Simulation summary

## CsPbSb [P3m1], temperature: 600, bands: hse06, carriers: holes, doping: 19
strained cells' stresses (r²SCAN+rVV10) results
P-wave modulus (AMSET input): 36 GPa

## Tl₃ZrSnSe₄I [P2₁]
r²SCAN+rVV10 results
formation energy: -0.8 eV per atom

## (100) ordered Hf₀.₅Ti₀.₅O₂ surface [Pca2₁]
r²SCAN results
surface formation energy: 1.3 J/m²

## YMnCo4 [P63mc], (10-12) surface
r²SCAN results
surface formation energy: 1.9 J/m²

## Si3H4 [P3]
r²SCAN results
formation energy: 0.1 eV per atom

## (111) cubic lanthanum sesquioxide surface [Ia3̄]
r²SCAN results
surface formation energy: 0.8 J/m²

## ZnAu2O2 [I4/mmm]
r²SCAN results
net magnetic moment μ: 0.0 μ_B/atom

## vanadium(IV) oxide(B)
r²SCAN results
B0: 172 GPa
measured: VO2 (C2/m): bulk modulus 129.1 GPa (nanostructure, X-ray diffraction in a diamond anvil cell)

## As2TeO8 [P21/c]
r²SCAN+rVV10 results
G: 83 GPa
elastic modulus: 189 GPa

## ZnMnO₂ [Pmn2₁]
r²SCAN results
net magnetic moment μ: 0.0 μ_B/atom

## Ca₂VO₄ [P2₁/c]
r²SCAN+U results
G: 35 GPa
elastic modulus: 93 GPa

## MoCu₃Ga₃ [R3̄m]
r²SCAN results
atomic volume: 15 A^3/atom

## K₂AuAl₃Te₆ [C2/c]
r²SCAN results
atomic volume: 34 A^3/atom

## Zn₅Se₃Cl₄ [C2/m]
HSE06 results
formation energy: -1.1 eV per atom

## rock-salt MgSe [Fm-3m], temperature: 300
r²SCAN results
κL,c(300 K) from DFT (r2SCAN) + phonon BTE: 10.78 W m-1 K-1

## Heusler Ru₂MnGe
r²SCAN results
net magnetic moment μ: 0.0 μ_B/atom

## TaW₅ReS₂₂ [P1]
HSE06+D3 results
theoretical band-gap energy: 1.9 eV

## SmMg₃Bi [P4/nmm]
PBEsol results
remark: 4f levels left out
theoretical band-gap energy: 0.0 eV

## ReB [P6₃/mmc]
r²SCAN results
formation energy: 0.1 eV per atom

## NaCaBr₅ [Pnma]
HSEsol results
atomic volume: 34 A^3/atom

## ordered K₁.₈Na₀.₂NiO₂ [I4]
r²SCAN+U results
B0: 35 GPa

## ScWN₃ [R3c]
DD-RSH-CAM with spin-orbit coupling results
theoretical band-gap energy: 2.3 eV

## (011̄8) TiTaRe₂ surface [R3̄m]
r²SCAN results
vacuum work function: 4.7 eV

## Ba2MgBi2F2 [P4/nmm]
r²SCAN+rVV10, from the optical spectrum results
Drude plasma frequency: 3.87 eV

## TaNbC2 [R-3m]
G₀W₀@r²SCAN results
G0W0 electron lifetime at 2 eV: 8.5 fs
inelastic mean free path of electrons at 2 eV from one-shot GW: 5.6 nm
inelastic mean free path of electrons at 5 eV from one-shot GW: 1.7 nm
τh at 2 eV (G₀W₀): 12.9 fs
hole IMFP at 2 eV (G0W0): 8.4 nm

## Si₆As₈Se₃ [P3m1]
r²SCAN+D4 results
atomic volume: 24 A^3/atom

## U₈VMo₂Tc [Pmmm]
r²SCAN+rVV10 results
atomic volume: 17 A^3/atom

## ScMgBe₂B₈ [Amm2]
r²SCAN results
atomic volume: 8 A^3/atom

## ordered Cd₀.₂₅Zn₀.₇₅Sb₂O₄ [C2]
r²SCAN+rVV10 results
formation energy: -1.5 eV per atom

## Nb₂MoBe₂C₄ [R3̄m]
r²SCAN results
atomic volume: 10 A^3/atom

## Na₂Pd₅P₃ [C2/c]
r²SCAN results
atomic volume: 17 A^3/atom

## NaGeSi₂As₃ [P6₃]
r²SCAN results
theoretical band-gap energy: 0.3 eV